formula & space group & system & lab value & method & remark & result \\
\hline
tetragonal CdMg$_6$S$_8$Zn & P4/mmm & Va$_{\mathrm{Mg}}^{0}$ (site 2 of 3), 32-atom cell & - & r2SCAN+D4 & doubtful: the moment doesn't fit the electron count, so bands are partly filled on this k-mesh & calculated largest eigenvalue gap in the neighborhood of the Fermi level 0.782 eV; calculated E$_{LUMO}$ − E$_{HOMO}$ 0.000 eV \\
trigonal BaLi$_2$Sb$_2$Sr & P-3m1 & - & - & HISS & - & calculated direct band gap 1.742 eV; hole effective mass m$_h$* harmonically averaged over directions 0.229 mₑ \\
rhombohedral Cu$_2$Ga$_4$NiSr & R-3m & Co$_{\mathrm{Ni}}$, 1 in 4 & - & r2SCAN & - & density of electronic states g(E) within roughly 0.4 eV on either side of the Fermi level 0.358 states/eV per atom \\
PbCd3SeS3 & Cm & - & - & HSE06 & - & ΔE$_f$ -0.65 eV atom⁻¹ \\
rhombohedral Ag$_2$I$_6$Tc & R-3 & isolated sheet, 1 layer & - & r2SCAN & - & work function 5.56 eV \\
As4TeS5 & Cm & - & - & LDA & - & m$_e$* 0.28 mₑ \\
tetragonal CuPt$_3$Sc$_2$Si$_4$ & P-4m2 & Co$_{\mathrm{Pt}}$ (12-fold site), 1 in 12 & - & TM & doubtful: it includes the strain energy of another functional's geometry & substitutional energy 0.83 eV \\
monoclinic AlO$_3$Sc & P2$_1$/m & - & AlO3Sc (Pnma): volume 9.30 Å³/atom (293 K, diffraction) & rigid-ion Morse (force field) & - & atomic volume 11.6 Å^3/atom \\
LaIr2Al3 & Cmcm & - & - & PET-OMat-S (machine-learned potential) & - & K$_0$ 119 GPa \\
rhombohedral CN$_3$Ti$_3$V & R3m & B$_{\mathrm{N}}$ (site 2 of 3), 1 in 12 & - & HSE06 & doubtful: it includes the strain energy of another functional's geometry & substitutional energy 1.63 eV \\
tetragonal Au$_2$MgSc$_2$ & P4/mbm & (100)-oriented surface, 15.3 Å film & - & MS-B86bl & - & calculated band-gap energy 0.00 eV \\
trigonal Cl$_6$CsPbTl & P312 & (11-20)-oriented surface, 10.8 Å film & - & r2SCAN & - & electron affinity 4.81 eV \\
monoclinic Li$_2$NbO$_3$ & C2/m & Sb$_{\mathrm{Nb}}$, 1 in 6 & - & HSE06 & - & substitutional energy 5.07 eV \\
tetragonal Bi$_2$HgSn$_2$ & P4/mbm & - & - & r2SCAN & - & density of electronic states g(E) within roughly 0.2 eV on either side of the Fermi level 0.438 states/eV per atom \\
orthorhombic Mo$_2$S$_8$TiW & Pmm2 & Sc$_{\mathrm{Mo}}$ (site 2 of 2), 1 in 4 & - & GFN1-xTB (tight binding) & doubtful: it relaxed to a cell whose proportions differ from the given one's by over 8% & density of electronic states g(E) within roughly 0.4 eV on either side of the Fermi level 0.463 states/eV per atom \\
RbCdGeAs2 & P-1 & (110) surface, 12.5 Å film & - & r2SCAN & - & calculated direct band gap 1.269 eV \\
HfZrS2Se2 & P3m1 & Br substituting for S (site 3 of 4), 1 in 12 & - & HSE06+D3(BJ) & doubtful & calculated largest eigenvalue gap in the neighborhood of the Fermi level 0.907 eV; total spin moment per cell 0.500 μ_B; max. atomic spin moment m$_s$ 0.104 μ_B \\
LaYRu4 & F-43m & Pt substituting for Ru, 1 in 16 & - & LDA & doubtful: it includes the strain energy of another functional's geometry & substitutional energy -1.68 eV \\
cubic Cr$_4$S$_8$Sn & F-43m & (001)-oriented surface, 15.0 Å film & - & PBEsol & - & density of electronic states g(E) within roughly 0.2 eV on either side of the Fermi level 0.301 states/eV per atom; spin polarisation in the vicinity of the Fermi level 60.65 %; max. atomic spin moment m$_s$ 2.658 μ_B \\
orthorhombic RuTa$_6$W$_5$ & Immm & H$_{\mathrm{i}}^{0}$, 24-atom cell, from the pure elements & - & HSE06 & doubtful: it includes the strain energy of another functional's geometry & formation energy -0.08 eV \\
NiSc & - & (110) thin film, about 9 Å thick, with Cu for the outermost Ni & - & vdW-DF-C09 & - & calculated band-gap energy 0.00 eV \\
monoclinic Br$_3$LiPb & P2$_1$/m & Zn$_{\mathrm{Li}}$, 1 in 6 & - & r2SCAN+SOC & doubtful: it includes the strain energy of another functional's geometry & substitutional energy 2.94 eV \\
thortveitite (O$_7$Sc$_2$Si$_2$) & C2/m & Cr$_{\mathrm{Si}}$, 1 in 8 & - & HSE06 & doubtful: two programs disagree under PBEsol & max. atomic spin moment m$_s$ 1.655 μ_B \\
tetragonal AgAlHg$_2$Se$_4$ & I-42m & In$_{\mathrm{Hg}}$, 1 in 8 & - & PBEsol & - & calculated E$_{LUMO}$ − E$_{HOMO}$ 0.000 eV \\